PBEsol gives RbAuS in Cmcm an average volume per atom of 29 A^3/atom. Experiment gives RbAuS (Cmcm) a volume of 29.63 Å³/atom (diffraction).
MACE-MPA-0 (machine-learned potential) gives a neutral N self-interstitial in ScIn₂AlN₄ in Cmmm, #65 (pure-element reservoirs, 32-atom supercell) a formation energy E_f of 2.3 eV.
PET-OMat-S (machine-learned potential) gives AgCrSeTe in Cm an average volume per atom of 24 A^3/atom.
GFN1-xTB (tight binding) predicts that neutral Ge on the Si site (site 3 of 4) in Si₂CGe in R3m, #160 (cell size N_atoms = 32) has an electronic density of states near the Fermi level (within about 0.4 eV) of 0.166 states/eV per atom.
LDA predicts that a (11-20)-oriented surface of Hf₂Zr₂C₃N in R-3m, #166 (d_slab = 8.2 Å) has an electronic density of states near the Fermi level (within about 0.2 eV) of 0.281 states/eV per atom.
PBEsol predicts that a (100)-oriented surface of η2-AlCu (d_slab = 15.7 Å) has a surface formation energy of 1.8 J/m2.
WC predicts that a neutral missing Pd atom in Li₂CdPd in Fm-3m, #225 (pure-element reservoirs, 32-atom supercell) (remark: doubtful: it includes the strain energy of another functional's geometry) has a formation energy E_f of 1.3 eV.
PBEsol gives Li₃TlTeSe₂ in P4/mmm, #123 an average volume per atom of 26 A^3/atom.
PET-MAD-S 1.6 (machine-learned potential) predicts that a sheet of B2PN (remark: doubtful: the cell and its end members may not have kept one structure) has an E_mix (reference: BN and BP sheets of the same type) of 429.3 meV atom⁻¹.
r²SCAN predicts that a (10-10)-oriented surface of In₃Al₃SbP₂As₃ in P31m, #157 (d_slab = 6.2 Å) has an electron affinity (EA) of 4.3 eV.
PBEsol gives B replacing C in CsCNS in Pnma, #62 (dopant: B, 12.5%) a total magnetization of the cell of 1 μ_B and a maximum atom-resolved spin moment of 0.352 μ_B.
SevenNet-0 (machine-learned potential) predicts that SrMgHf₂O₆ in I-42m, #121 has a maximum zone-centre vibrational frequency of the computational cell of 824.0 cm-1.
PBE predicts that WMo in P2/m, #10 has an electronic density of states near the Fermi level (within about 0.4 eV) of 0.546 states/eV per atom.
PBE0@PBE predicts that the (001) surface of AlTaO4 in C2/m (6.2 Å film) has a computed band gap of 6.9 eV.
PBE gives Mn replacing Fe in InFeO₃ in R32, #155 (on 1 of 8 sublattice sites) a total magnetization of the cell of 1.001 μ_B and a maximum atom-resolved spin moment of 3.823 μ_B.
PW91 gives a (100)-oriented surface of HfTiO₄ (hafnium titanate) in P2₁, #4 (d_slab = 14.6 Å) an IP of 7.3 eV.
PBE gives a sheet of MnBr2 a maximum atom-resolved spin moment of 4.437 μ_B.
PBE predicts that ScTaGaAl in Pmm2, #25 has an electronic density of states near the Fermi level (within about 0.2 eV) of 0.634 states/eV per atom and an avg. Fermi velocity v_F of 3.923 10⁵ m/s.
LDA predicts that InGe₂NbO₈ in I-4m2, #119 has a conduction-band effective mass of 1.27 m_e.
SevenNet-0 (machine-learned potential) predicts that a (001)-oriented surface of W₂MoSi₆ in C222, #21 (d_slab = 19.8 Å) has a surface formation energy of 1.1 J/m2.
PBEsol gives Cu substituting for Mg in antifluorite Mg2Ge in Fm-3m (1 in 32) (remark: doubtful) a substitution energy E_sub of 1.1 eV.
PBEsol predicts that a (010)-oriented surface of AuCuSn₂ in Pnnm, #58 (d_slab = 10.9 Å) has an average nearest-neighbor distance of 2.651 Å, a slab thickness between the outermost nuclei of 9.330 Å and a minimum nearest-neighbour distance of 2.611 Å.
optB88-vdW predicts that a (010)-oriented surface of TaNbAl₆ in C2/m, #12 (d_slab = 3.9 Å) (remark: doubtful: it includes the strain energy of another functional's geometry) has a surface formation energy of 2.0 J/m2.
PBEsol predicts that a (010)-oriented surface of In₂Ga₂As₃Sb in Cm, #8 (d_slab = 8.5 Å) has a surface formation energy of 0.5 J/m2.